NiPdO4 (P2/c) was studied in r2SCAN+rVV10, where its volume equals 10.6 Å³ per atom.
Within vdW-DF3-opt2, HfP<sub>2</sub>S<sub>6</sub> (R3, #146) is found to have a density of 3.49 g/cm³ and an energy above competing phases of -7 meV/atom.
the L10 PtZn(110) surface (P4/mmm, #123) was studied in PBE, where its work function equals 4.67 eV.
Within r2SCAN+U, KY<sub>2</sub>MnO<sub>5</sub> (Immm, #71) is found to have a formation energy of -3.04 eV per atom.
3R-CuAlO<sub>2</sub> (gap: HSE06, wavelength: 589, thickness: 500) was studied in r2SCAN with independent particles and HSE06's gap, where its electronic permittivity by independent particles equals 4.59. When it is measured, the electronic permittivity is 5.1 (single crystal, in the basal plane, fit to refractive-index dispersion from interference fringes).
the Mn5Si3-type Y<sub>5</sub>Si<sub>3</sub>(10-10) surface was studied in PBE, where its surface energy equals 1.30 J/m².
Within r2SCAN, RbCu4Sn2 (R-3m) is found to have a density of 6.33 g/cm³, a cohesive energy of 3.31 eV/atom and a states at Fermi level of 0.254 per eV per atom.
Na<sub>2</sub>Al<sub>2</sub>O(BO<sub>3</sub>)<sub>2</sub> (P-31c, #163) was studied in r2SCAN, where its volume equals 11.8 Å³ per atom. Measurements on it find a volume of 11.78 Å³/atom (diffraction).
Si, doped with 10^19.8 cm⁻³ B, grown at 1200 °C was studied in VASP (PBEsol), where its log10 of the holes per cm³ equals 19.80, its log10 of the compensating charge per cm³ equals 13.17, its log10 of the solubility per cm³ equals 20.22 and its supersaturation equals -0.155 eV.
Pb<sub>2</sub>HfO<sub>6</sub> (Pbcn, #60) was studied in HSE06+D3, where its volume equals 12.8 Å³ per atom.
Within an optimally tuned hybrid (PBE-based), TlSbO3 (P-31m) is found to have a tuned share of exact exchange at short range of 55.1 % and a spread of the Wannier function that it's tuned on of 2.39 Å².
Within PBEsol, TaC/HfO<sub>2</sub>/SiO<sub>2</sub> (t_HfO<sub>2</sub> = 2.4 nm, t_SiO<sub>2</sub> = 0.4 nm, 2 C + 1 N in the O plane) is found to have a work of separation of 8.55 J/m².
Within r2SCAN, W<sub>9</sub>NiC<sub>8</sub> (P-6m2, #187) is found to have a net magnetic moment of 0.00 μB per atom.
natrite (Na<sub>2</sub>CO<sub>3</sub>) was studied in r2SCAN, where its theoretical band gap equals 4.84 eV.
Within VASP (LDA), thallium ejected from its lattice site in GaSb under an applied strain of −1% is found to have a displacement threshold of 8.82 eV, a least electron energy that displaces of 538 keV, an energy of the Frenkel pair of 2.98 eV and a barrier against return of 0.678 eV.
Within r2SCAN+rVV10, the tetragonal LiInO<sub>2</sub>(100) surface is found to have a semilocal electron affinity of 3.13 eV and a semilocal ionisation energy of 5.71 eV.
Nb<sub>2</sub>V<sub>2</sub>N<sub>5</sub> (C2/m, #12) was studied in r2SCAN, where its largest atomic moment equals 0.74 μB, its magnetisation equals 0.00 T, its size of the spin polarisation at Fermi level equals 0.0 % and its lead of parallel spins over the best other order equals -20 meV per magnetic atom.
Within our DFT code (r2SCAN), a crystal of MgTe grown at anion share 1 and a temperature of 325 °C, with sodium doping of 10^16.5 per cm³ (remark: in holes, at the solubility limit) is found to have a log10 of the doping limit per cm³ of 15.65.
Within r2SCAN, MgO: MgO with 2 B and 1 H added, and 2 Mg removed, in charge state +1, structure 1b59aa is found to have an energy from the start of -2.84 eV.
Within VASP (PBEsol with hybrid band edges), CdTe, doped with 10^15.8 cm⁻³ As, grown at 700 °C with anion share 0.3 is found to have a log10 of the holes per cm³ of 15.88, a log10 of the compensating charge per cm³ of 14.41 and a supersaturation of -0.800 eV.
γ-Ca<sub>3</sub>(PO<sub>4</sub>)<sub>2</sub> was studied in r2SCAN, where its theoretical band gap equals 6.30 eV.
Within r2SCAN, the (101) surface of LiTaN2 (I41/amd) is found to have a surface energy of 0.91 J/m².
Within our DFT code (r2SCAN, Freysoldt), threefold vacancy beside La and Sr in polar HfO2 at Δμ(O) = −2 eV is found to have a depth of the first electron of 1.30 eV, an optical depth of the first electron of 2.14 eV, a correlation energy U of 1.09 eV and a binding energy of 2.86 eV.
InAs on GaInAs2 at +0% strain, cation first was studied in PBEsol, where its size of the barrier's strain equals 3.51 %.